PBEsol gives ScInO3 in No. 155 ((0001) plane strained biaxially by -4.5%) a strain energy of 53.26 meV per atom and a mean in-plane stress σ_∥ (positive = tensile) of -15.62 GPa. MACE-MPA-0 (machine-learned potential) predicts that Bi2RuFeO6 in R3 (-1% biaxial strain in the (0001) plane) has a cell volume per atom of 13 Å3/atom. PBE predicts that LiNbO3-type MgSiO3 (ε = +3% along [0001], all other strain components zero) (remark: without LO-TO splitting) has a highest optical phonon frequency at Γ of 779 cm^-1. Measurements on unstrained MgSiO3 (R-3) find a highest zone-centre phonon of 802 cm⁻¹ (powder, 293 K, Raman spectroscopy). LDA predicts that InGa3Se2S2 in P3m1 (-1.5% uniaxial strain along [1-100]) has a calculated minimum direct energy gap of 0.990 eV. LDA predicts that NaLiTaVO6 in No. 146 has a unit-cell parameter a of 5.153 Å, a cell length c of 13.36 Å, a ρ of 5.803 g cm⁻³, an average distance from each atom to its closest neighbor of 1.879 Å, a distance from vanadium to the closest atom in its first coordination shell of 1.741 Å and a maximum first-shell bond length around vanadium of 1.741 Å. PBE gives NiSn8Sb in No. 21 a cell volume per atom of 27 Å3/atom. revPBE gives WO3 in No. 63 (-3% strain applied along the [100] axis) an effective mass of electrons of 0.36 m_e. Experiment gives unstrained WO3 (P21/c) an electron mass of 0.9 m_e (298 K, approximate value). PBEsol gives VNbS4 in No. 14 a magnetization M of 0.2 μB/atom. r²SCAN predicts that SrMn2BiO6 in I4mm (-2.4% uniaxial strain along [100]) has a cell length c of 7.855 Å, a ρ of 7.277 g cm⁻³, an average distance from each atom to its closest neighbor of 2.023 Å, a distance from strontium to the closest atom in its first coordination shell of 2.666 Å, a maximum first-shell bond length around strontium of 2.820 Å and an average lateral strain of 0.638 %. PBEsol gives hexagonal diamond Si in No. 194 ((0001) plane strained biaxially by +3.6%, remaining dimensions unchanged) a calculated bandgap of 0.3 eV. As measured, unstrained Si (4-layer polytype, P63/mmc) has a band gap of 1.2 eV (optical transmission). PET-MAD-S 1.6 (machine-learned potential) predicts that cubic K2SnCl6 in Fm-3m has a cell volume per atom of 28 Å3/atom. Experiment gives it a volume of 27.64 Å³/atom (diffraction). rSCAN predicts that LaTiO3 in No. 156 (remark: doubtful: it includes the strain energy of another functional's geometry) has a formation energy from the elements of -3.2 eV/atom. PBE predicts that HfZrGe2Si2 in No. 5 has a formation energy from the elements of -0.5 eV/atom. PBE predicts that Mg2Zn3O5 in Imm2 (-4.5% uniaxial strain along [100], other dimensions held) has a calculated minimum direct energy gap of 1.536 eV. When Zn0.6Mg0.4O (alloy, wurtzite, P63mc) is measured, the optical gap is 4.35 eV (film, 298 K, approximate, excitonic absorption edge, barrier layers, optical transmittance). PBEsol predicts that TiHfCN in No. 160 has a ρ of 9.757 g cm⁻³, an average distance from each atom to its closest neighbor of 2.186 Å, a unit-cell parameter a of 3.125 Å, a cell length c of 15.24 Å and a mean Ti-site bond distance (CN = 6) of 2.175 Å. LDA gives BaBiO2Cl in No. 63 ((001) plane strained biaxially by -2%) a cell volume per atom of 20 Å3/atom. PBEsol gives Sr3TeO6 in No. 148 a formation energy from the elements of -2.4 eV/atom. SevenNet-l3i5+D3(BJ) (machine-learned potential) gives Zr6TiGeO16 in No. 5 ((001) plane strained biaxially by -1.2%) a cell volume per atom of 11 Å3/atom. LDA gives NaAgO in No. 216 a structural energy difference relative to the I4/mmm form of 281.1 meV per atom. PBEsol gives HfTi3O8 in C2/m (+4.5% biaxial strain in the (100) plane, other dimensions held) a calculated bandgap of 1.7 eV. optB86b-vdW gives Fe3CoPt3Ni5 in No. 25 a calculated bandgap of 0.0 eV. PBEsol gives FeNiO2 in No. 12 ((100) plane strained biaxially by +2%) (remark: doubtful) a density of states within about 0.4 eV of the Fermi energy of 0.804 states/eV per atom. SevenNet-0 (machine-learned potential) predicts that TaWRh3Co3 in No. 115 (remark: without LO-TO splitting) has a highest optical phonon frequency at Γ of 199 cm^-1. GFN1-xTB (tight binding) gives α-Si3N4 in No. 159 ((11-20) plane strained biaxially by -1.5%) a strain energy of 5.532 meV per atom and a mean in-plane stress σ_∥ (positive = tensile) of -5.250 GPa. LDA gives B2NP in P-6m2 an isotropic shear modulus μ (Hill approximation) of 52.48 GPa, a modulus of elasticity (Hill average) of 133.5 GPa, a C11 of 483.6 GPa, a C12 of 223.1 GPa and a C13 of 4.29 GPa. PBEsol gives WCu in No. 129 (remark: without LO-TO splitting) a highest optical phonon frequency at Γ of 225 cm^-1. LDA gives Hf2Ag in No. 139 (lattice parameters set to Hf2Cu values) a density of states within about 0.2 eV of the Fermi energy of 0.391 states/eV per atom and an avg. Fermi velocity v_F of 4.960 10⁵ m/s. r²SCAN gives Cu7GeO8 in No. 8 (remark: doubtful: it includes the strain energy of another functional's geometry) a formation energy from the elements of -0.7 eV/atom. rev-vdW-DF2 gives Pb2SeCTe5 in No. 156 (remark: doubtful: the result may have an error that comes from the set-up or the analysis) a Pb-site bond distance averaged over the first neighbor shell of 3.168 Å. PBE+U gives Mn3TlO4 in No. 225 a cell volume per atom of 14 Å3/atom. CHGNet 0.3.0 (machine-learned potential) gives MnPd2 in Pnma (+1.5% uniaxial strain along [001], other dimensions held) (remark: doubtful: it relaxed to a cell whose proportions differ from the given one's by over 8%) a strain energy of 1.280 meV per atom and a uniaxial stress (+ tensile, − compressive) of 1.966 GPa. PBEsol predicts that Ag3Cu2AuSn2 in No. 160 has a density of states within about 0.2 eV of the Fermi energy of 0.246 states/eV per atom.